Q: What does DFT-PBEsol give for Zr (space group Fm-3m)?
A: The computed band-gap energy is 0.00 eV.
Experiment gives Zr (P63/mmc) a band gap of 0 eV (a metal, no gap).